Calculated properties

Crystal; Space group; Theory; Result; experiment
monoclinic Au5Pt17Sr3; C2/m; DFT-r2SCAN; mean atomic volume 18.6 Å^3/atom; -
orthorhombic NHS2F6; Imm2; rev-vdW-DF2; "density 2.06 g/cm^3; decomposition energy (negative if stable) 128 meV/atom"; -
trigonal Au3KS2; P-3m1; HSEsol; mean atomic volume 26.7 Å^3/atom; -
tetragonal CdLiCsS2; I-4m2; DFT-HSE06; mean atomic volume 26.1 Å^3/atom; -
monoclinic LuSbO4; C2/c; DFT-r2SCAN; decomposition energy (negative if stable) 43 meV/atom; -
tetragonal VLaKO4; P4/nmm; r²SCAN+U; calculated band gap 1.34 eV; -
orthorhombic SnCdSCl2; Cmcm; r²SCAN+rVV10; net magnetic moment μ 0.00 μB/atom; -
monoclinic Ir7Ru6U4; C2/m; DFT-r2SCAN; mean atomic volume 16.0 Å^3/atom; -
RbNa3SnO3; P-3; DFT-r2SCAN; "density 2.94 g/cm^3; energy of cohesion 3.44 eV atom⁻¹"; -
NaCdBi; P-62m; DFT-r2SCAN; calculated band gap 0.00 eV; -
trigonal MnNbSb2; P-3m1; r²SCAN+rVV10; mean atomic volume 21.4 Å^3/atom; -
rhombohedral Cs3OCN; R3c; DFT-r2SCAN; enthalpy of formation -0.73 eV atom⁻¹; -
trigonal Bi2CsF7; P-3m1; DFT-r2SCAN; mean atomic volume 16.2 Å^3/atom; -
CrB-type NbB; Cmcm; DFT-r2SCAN; net magnetic moment μ 0.00 μB/atom; -
elpasolite CoKRb2F6; -; DFT-r2SCAN; mean atomic volume 16.3 Å^3/atom; -
Sr2MnTeO6; P21/c; r²SCAN+U; "largest atomic magnetic moment 4.19 μ_B; μ_0M_s 0.00 T; energy gain of the FM state over the most stable alternative spin configuration -28.4 meV per magnetic atom"; -
monoclinic ordered GeSe0.5S0.5; P2_1/m; r²SCAN+rVV10; net magnetic moment μ 0.00 μB/atom; -
hexagonal GeNb3Se6; P6_3/mcm; DFT-r2SCAN; net magnetic moment μ 0.00 μB/atom; -
ThPO3F3; Pc; DFT-r2SCAN; net magnetic moment μ 0.00 μB/atom; -
monoclinic OsNd2NaO6; P2_1/c; DFT-r2SCAN; enthalpy of formation -2.60 eV atom⁻¹; -
Li8Ga3; R-3m; DFT-r2SCAN; mean atomic volume 15.7 Å^3/atom; -
orthorhombic BeOsSi; Fdd2; DFT-r2SCAN; calculated band gap 1.27 eV; -
Li3BO3; R3m; DFT-r2SCAN; mean atomic volume 9.1 Å^3/atom; Li3BO3 (P21/c): volume 8.74 Å³/atom (diffraction)
cubic InIrK2H6; Fm-3m; r²SCANh; enthalpy of formation -0.32 eV atom⁻¹; -
rhombohedral potassium hexafluorophosphate; R-3; DFT-HSE06; mean atomic volume 16.7 Å^3/atom; KPF6 (Pa-3): volume 14.32 Å³/atom (diffraction)
orthorhombic InYCa2Se4; Cmmm; r²SCAN+rVV10; mean atomic volume 27.0 Å^3/atom; -
triclinic POCl5; P-1; r²SCAN+D4; mean atomic volume 26.3 Å^3/atom; -
rhombohedral Au3Cs3As2; R-3m; DD-r²SCANH with spin-orbit coupling; calculated band gap 2.08 eV; -
monoclinic europous carbonate; P2_1/m; r²SCAN+U, with Eu²⁺ and U = 5 eV; "r2SCAN+U energy of the lowest unoccupied 4f state 12.9 eV; top of the occupied 4f states (r2SCAN+U) 2.2 eV"; -
tetragonal V2Ca3N5; I4/mmm; DFT-r2SCAN; mean atomic volume 13.5 Å^3/atom; -
orthorhombic MnLiTe2; Pnnm; DFT-r2SCAN; energy gain of the FM state over the most stable alternative spin configuration 70 meV per magnetic atom; -
rhombohedral GaInCo4Nb2; R-3m; DFT-r2SCAN; "largest atomic magnetic moment 1.20 μ_B; μ_0M_s 0.42 T; magnitude of the spin polarization at the Fermi level 99 %; energy gain of the FM state over the most stable alternative spin configuration 102 meV per magnetic atom"; -